First-principles data

With SevenNet-l3i5 (machine-learned potential), we obtain for InGa2AlS6 (R3) (remark: without LO-TO splitting) a highest-frequency Γ mode without LO–TO splitting of 343 1/cm.
Calculations on YAlO3 (yttrium orthoaluminate) (Imma) with SevenNet-0 (machine-learned potential) (remark: without LO-TO splitting) yield a highest-frequency Γ mode without LO–TO splitting of 735 1/cm.
With r2SCAN+D3(BJ), we obtain for Al4TeSe2S (P3m1) (remark: without LO-TO splitting) a highest-frequency Γ mode without LO–TO splitting of 466 1/cm.
With DFT (LDA), we obtain for TiNiSi4 (R-3m) (remark: without LO-TO splitting) a highest-frequency Γ mode without LO–TO splitting of 426 1/cm.
Calculations on HfZrO4 (HZO) (P-4m2) (+3.6% (001) biaxial strain) with DFT-PBE (remark: without LO-TO splitting) yield a highest-frequency Γ mode without LO–TO splitting of 603 1/cm.
Calculations on Hf2ZrS6 (R-3) (+2% (0001) biaxial strain, out-of-plane dimension fixed) with PBE+D3(BJ) (remark: without LO-TO splitting) yield a highest-frequency Γ mode without LO–TO splitting of 318 1/cm.
With MACE-MPA-0 (machine-learned potential), we obtain for MnFe2CoGe2 (P3m1) (remark: without LO-TO splitting) a highest-frequency Γ mode without LO–TO splitting of 263 1/cm.
Measurements on unstrained Sb2SeTe2 (rhombohedral tetradymite-type, R-3m) find a highest zone-centre phonon of 168 cm⁻¹ (300 K, polarised micro-Raman). With PBE+D3(BJ), we obtain for tetradymite-type Sb2SeTe2 (+0.75% (0001) biaxial strain) (remark: without LO-TO splitting) a highest-frequency Γ mode without LO–TO splitting of 177 1/cm.
With rigid-ion Morse (force field), we obtain for BaCaSn2O6 (Fm-3m) (remark: without LO-TO splitting) a highest-frequency Γ mode without LO–TO splitting of 874 1/cm.
With PET-MAD-S 1.6 (machine-learned potential), we obtain for RuAl2 (Fddd) (uniaxial [100] strain of +1%) (remark: without LO-TO splitting) a highest-frequency Γ mode without LO–TO splitting of 461 1/cm.
With DFT-PBEsol, we obtain for NaCdSb (Pnma) (+0.8% (001) biaxial strain) (remark: without LO-TO splitting) a highest-frequency Γ mode without LO–TO splitting of 154 1/cm.
Calculations on a 2D sheet of GeS (germanium monosulfide) with DFT-PBEsol (remark: without LO-TO splitting) yield a highest-frequency Γ mode without LO–TO splitting of 330 1/cm.
Calculations on ThIrIn (P-62m) with DFT-PBEsol (remark: without LO-TO splitting) yield a highest-frequency Γ mode without LO–TO splitting of 177 1/cm.
Experiment gives ZnS (F-43m) a highest zone-centre phonon of 278 cm⁻¹ (at 16 K, by Raman scattering). Calculations on wurtzite ZnS (P63mc) (started as wurtzite) with DFT-PBE (remark: without LO-TO splitting) yield a highest-frequency Γ mode without LO–TO splitting of 321 1/cm.
With PET-MAD-S 1.6 (machine-learned potential), we obtain for Zr3TiN4 (P4/mmm) (remark: without LO-TO splitting) a highest-frequency Γ mode without LO–TO splitting of 587 1/cm.
Calculations on BaAg2Se2 (I4/mmm) (-1% (001) biaxial strain) with DFT-PBE (remark: without LO-TO splitting) yield a highest-frequency Γ mode without LO–TO splitting of 156 1/cm.
When unstrained TiO2 (rutile, P42/mnm) is measured, the highest zone-centre phonon is 826 cm⁻¹ (Raman-active B2g mode). Calculations on TiO2 (titania) (P6222) (-3% (11-20) biaxial strain) with DFT-PBEsol (remark: without LO-TO splitting) yield a highest-frequency Γ mode without LO–TO splitting of 1001 1/cm.
Calculations on Ge2Sc2Te5 (P-3m1) (+1.2% (0001) biaxial strain) with rVV10 (remark: without LO-TO splitting) yield a highest-frequency Γ mode without LO–TO splitting of 220 1/cm.
As measured, unstrained SnS2 (P-3m1) has a highest zone-centre phonon of 339 cm⁻¹ (single crystal, room-temperature far-infrared reflectivity). Calculations on SnS2 (tin(IV) sulfide) (Fd-3m) (uniaxial [110] strain of -1%) with DFT-PBEsol (remark: without LO-TO splitting) yield a highest-frequency Γ mode without LO–TO splitting of 318 1/cm.
With PET-OMAD-S+D3(BJ) (machine-learned potential), we obtain for CuGaI4 (P2/m) (remark: without LO-TO splitting) a highest-frequency Γ mode without LO–TO splitting of 182 1/cm.
With MACE-MPA-0 (machine-learned potential), we obtain for Li4Pt2AgAl (R-3m) (remark: without LO-TO splitting) a highest-frequency Γ mode without LO–TO splitting of 458 1/cm.
In experiments on InSb (F-43m), the highest zone-centre phonon is 180 cm⁻¹ (zinc blende, Raman spectroscopy). Calculations on indium(III) antimonide-I with PBE+D3(BJ)+SOC (remark: without LO-TO splitting) yield a highest-frequency Γ mode without LO–TO splitting of 173 1/cm.
Calculations on Al2SeS (P-6m2) (+0.8% (0001) biaxial strain) with PBE+D3(BJ) (remark: without LO-TO splitting) yield a highest-frequency Γ mode without LO–TO splitting of 478 1/cm.
Calculations on Sc3AlN4 (P4/mmm) (uniaxial [110] strain of +1.2%) with DFT-PBEsol (remark: without LO-TO splitting) yield a highest-frequency Γ mode without LO–TO splitting of 747 1/cm.
Calculations on half-Heusler HfCoBi (F-43m) with PET-OMat-S (machine-learned potential) (remark: without LO-TO splitting) yield a highest-frequency Γ mode without LO–TO splitting of 207 1/cm.
With MACE-MPA-0 (machine-learned potential), we obtain for CuFeSn2O6 (R3) (remark: without LO-TO splitting) a highest-frequency Γ mode without LO–TO splitting of 575 1/cm.
Calculations on SnGe3 (Cmcm) with PET-OMat-S (machine-learned potential) (remark: without LO-TO splitting) yield a highest-frequency Γ mode without LO–TO splitting of 256 1/cm.
Experiment gives unstrained HfO2 (monoclinic, P21/c) a highest zone-centre phonon of 774 cm⁻¹ (highest Raman-active mode, Raman spectroscopy). Calculations on tetragonal hafnia (-1.2% (001) biaxial strain) with DFT-PBEsol (remark: without LO-TO splitting) yield a highest-frequency Γ mode without LO–TO splitting of 700 1/cm.
With optB88-vdW, we obtain for TiWAs2 (Imm2) (-1% (010) biaxial strain) (remark: without LO-TO splitting) a highest-frequency Γ mode without LO–TO splitting of 322 1/cm.
With DFT (LDA), we obtain for a 2D sheet of Ga2SeS (remark: without LO-TO splitting) a highest-frequency Γ mode without LO–TO splitting of 345 1/cm.
With r2SCAN+D3(BJ)-ATM, we obtain for InGa5P6 (Cm) (+3% (001) biaxial strain) (remark: without LO-TO splitting) a highest-frequency Γ mode without LO–TO splitting of 372 1/cm.
Calculations on a 2D sheet of MoTe2 (molybdenum ditelluride) (in-plane strain: +3.6%, biaxial) with DFT-PBEsol (remark: without LO-TO splitting) yield a highest-frequency Γ mode without LO–TO splitting of 289 1/cm.